We ran DFT-r2SCAN on the (01-12) surface of Y₂CoRu₃ [#166] and found that its surface energy is 1.9 J/m^2.
When Li₇W₅O₁₆ [#1] is calculated with r2SCAN+U+rVV10, the maximum local moment m_max is 0.58 Bohr magnetons and the volume magnetization μ0M is 0.00 T.
When the (21-30) surface of Hf₃Nb₂Ga₃ [#193] is calculated with DFT-r2SCAN, the work function φ is 4.2 eV.
We ran DFT-r2SCAN on MnAlB₄ [#191] (NM calculation) and found that its formation enthalpy is 0.0 eV atom⁻¹.
We ran DFT-r2SCAN on KIrS₂ [#166] and found that its formation enthalpy is -0.9 eV atom⁻¹.
We ran the RPA on formation and cohesion (on r2SCAN's orbitals) on ZrVFe [#38] (remark: from hcp Zr) and found that its ΔEf^RPA is -0.165 eV atom⁻¹.
We ran DFT-r2SCAN on FeCo₄ [#87] and found that its V/N is 11 Å³/atom.
Measurements on GaN (P63mc) find a band gap of 3.4 eV (wurtzite, at Γ). We ran DFT-HSE06 on GaN and found that its calculated minimum direct band gap is 3.20 eV.
We ran r2SCAN+U on Cs₂VF₅ [#62] and found that its net spin moment is 0.0 μB/atom.
We ran r2SCAN+rVV10 on the (021) surface of TeBr₂ [#1] and found that its surface energy is 0.2 J/m^2.
Experiment gives MgGa2Se4 (I-4) a band gap of 2.96 eV (defect chalcopyrite-like, tetragonal, powder, 300 K, UV-Vis-NIR diffuse reflectance). We ran G0W0 with the Wannier-Mott model (from r2SCAN) on defect chalcopyrite MgGa₂Se₄ (remark: with the binding by the Wannier-Mott model) and found that its calculated optical energy gap from BSE on top of G0W0 is 3.36 eV and its lowest direct exciton energy (G0W0+BSE) is 3.36 eV.
We ran r2SCAN+U+rVV10 on CuZn₂V₂O₈ [#2] and found that its formation enthalpy is -1.9 eV atom⁻¹.
We ran DFT-PBEsol on VNiGa [#194] and found that its elastic shear modulus is 78 GPa and its E-modulus is 203 GPa.
We ran DFT-r2SCAN on TiVGaN [#164] and found that its ρ_calc is 6.21 g/cm^3, its decomposition energy (negative if stable) is 37 meV atom⁻¹, its cohesive energy Ec is 5.34 eV atom⁻¹ and its D(EF) is 0.45 per eV per atom.
We ran DFT-r2SCAN on the (21-30) surface of MnAl5 [P-62m] and found that its surface energy is 1.1 J/m^2.
When HgGa₄P₄Se [#160] is calculated with DFT-HSE06, the calculated minimum direct band gap is 1.64 eV.
When AcIr₂ [#227] is calculated with DFT-r2SCAN, the net spin moment is 0.0 μB/atom.
When Sc₂NCl [#166] is calculated with DFT-r2SCAN, the formation enthalpy is -1.8 eV atom⁻¹.
When PbMg₂Cl₆ [#162] is calculated with DFT-HSE06, the calculated minimum direct band gap is 4.87 eV and the calculated SOC-corrected band gap is 4.35 eV.
We ran DFT-r2SCAN on ZrTi₂H₄ [#227] and found that its V/N is 10 Å³/atom.
We ran DFT-HSE06 on SrZrO3 [Pnma] and found that its calculated minimum direct band gap is 5.34 eV.
When Be₂SiC₂ [#115] is calculated with DFT-r2SCAN, the V/N is 8 Å³/atom.
We ran PBEsol+DMFT at 600 K with U = 9.9 eV, paramagnetic on MnVO₄ [#63] (u: 9.9, double counting: following, bands: pbesol, kelvin: 600) and found that its DMFT gap in the paramagnetic phase is 1.66 eV, its largest screened local moment along one axis from paramagnetic DMFT is 3.88 Bohr magnetons and its maximum root-mean-square z component of the instantaneous local moment in DMFT is 3.96 Bohr magnetons.
We ran DFT-r2SCAN on the (010) surface of LaNi [#63] (NM calculation) and found that its surface energy is 0.6 J/m^2.